Formation energy: calculated and measured

CeB6 (Pm-3m): calculated: PBE+D3 -0.518 eV/atom; DFT-r2SCAN -0.585 eV/atom; revPBE -0.518 eV/atom; PBE0 -0.587 eV/atom; DFT-HSE06 -0.589 eV/atom; r2SCAN+D3 -0.583 eV/atom; DFT-PBEsol -0.496 eV/atom; DFT-PBE -0.516 eV/atom | measured: -351.46 kJ/mol, or -0.52038 eV/atom (formation enthalpy, 298 K); -351.6 kJ/mol, or -0.5206 eV/atom (formation enthalpy, 298 K); -81 kcal/mol, or -0.502 eV/atom (formation enthalpy, 298 K)
La3Zn22 (I41/amd): calculated: r2SCAN+rVV10 -0.314 eV/atom; DFT-r2SCAN -0.314 eV/atom | measured: -647.4 kJ/mol, or -0.2684 eV/atom (formation enthalpy, powder, 298 K, solution calorimetry in liquid tin)
vacancy-ordered double perovskite Cs2ZrBr6: calculated: rev-vdW-DF2 -1.731 eV/atom; TM -1.932 eV/atom; DFT-r2SCAN -2.05 eV/atom; DFT-PBEsol -1.834 eV/atom; r2SCAN+D3(BJ) -2.119 eV/atom; PET-OMat-S+D3(BJ) (machine-learned potential) -1.969 eV/atom; DFT-HSE06 -1.901 eV/atom; DFT (LDA) -2.011 eV/atom | measured: -1665 kJ/mol, or -1.917 eV/atom (formation enthalpy, 298 K)
3R alpha-In2Se3: calculated: r2SCAN+rVV10 -0.65 eV/atom | measured: -275.8 kJ/mol, or -0.5717 eV/atom (formation enthalpy, recommended value from an assessment of experiments)